Calculated properties

Within r2SCAN+U, trigonal NaMgMoF6 [P-31c] (remark: the magnetic order is undecided) is found to have a magnetic moment per atom of 0.33 μB/atom. PtCOCl2 [P-4] was studied in r2SCAN+D4, where its magnetic moment per atom equals 0.00 μB/atom. Within DFT-r2SCAN, cubic CeAl [Pm-3m] is found to have a magnetic moment per atom of 0.00 μB/atom. When CeAl (Cmcm) is measured, the saturation moment per atom is 0.8 μB (in a saturating field, 2 K, magnetisation at 140 kOe). Within DFT-PBE, Sr7Au3 [P63mc] is found to have a magnetic moment per atom of 0.00 μB/atom. Within DFT-r2SCAN, RhVO4H [P2/m] (remark: the magnetic order is undecided) is found to have a magnetic moment per atom of 0.14 μB/atom. ErCoB4 [Pbam] was studied in DFT-r2SCAN (remark: 4f moments left out; the magnetic order is undecided), where its magnetic moment per atom equals 0.00 μB/atom. rhombohedral Li2ErYTe4 [R-3m] was studied in r2SCAN+rVV10 (remark: 4f moments left out), where its magnetic moment per atom equals 0.00 μB/atom. orthorhombic NaFeS2 [I222] was studied in DFT-r2SCAN, where its magnetic moment per atom equals 0.00 μB/atom. Within r2SCAN+rVV10, orthorhombic Sn2SeS [Pmc21] is found to have a magnetic moment per atom of 0.00 μB/atom. ZnGa2SiSb4 [I-42m] was studied in HSE06+D3, where its magnetic moment per atom equals 0.00 μB/atom. orthorhombic V2CrC2 [Cmcm] was studied in DFT-r2SCAN, where its magnetic moment per atom equals 0.00 μB/atom. Within HSE06+D3, Hg3Xe [P63/mmc] is found to have a magnetic moment per atom of 0.00 μB/atom. rhombohedral Co3IrO6 [R3] was studied in r2SCAN+U, where its magnetic moment per atom equals 0.40 μB/atom. Within DFT-PBE, trirutile LiV2F6 is found to have a magnetic moment per atom of 0.56 μB/atom. tetragonal RbCu4Se3 [P4/mmm] was studied in DFT-r2SCAN, where its magnetic moment per atom equals 0.00 μB/atom. Within DFT-r2SCAN, orthorhombic Sm3Lu3MoTe2 [Pnma] (remark: 4f moments left out; the magnetic order is undecided) is found to have a magnetic moment per atom of 0.04 μB/atom. Within DFT-PBE, orthorhombic NbRuSi [Ima2] is found to have a magnetic moment per atom of 0.00 μB/atom. Within DFT-r2SCAN, monoclinic KNaO [C2/m] is found to have a magnetic moment per atom of 0.00 μB/atom. cubic ReBe22 [Fd-3m] was studied in DFT-r2SCAN, where its magnetic moment per atom equals 0.00 μB/atom. Within r2SCAN+U, monoclinic CoPO4 (cobalt(III) phosphate) [Cc] is found to have a magnetic moment per atom of 0.00 μB/atom. tetragonal Cs2VF7 [P4/nmm] was studied in r2SCAN+U, where its magnetic moment per atom equals 0.00 μB/atom. Within DFT-PBE, tetragonal BaCu8P4 [I4/m] is found to have a magnetic moment per atom of 0.00 μB/atom. orthorhombic KFe4Pa3O12 [Amm2] was studied in r2SCAN+U, where its magnetic moment per atom equals 0.00 μB/atom. cubic CoZn6P4 [P-43m] was studied in DFT-r2SCAN, where its magnetic moment per atom equals 0.00 μB/atom.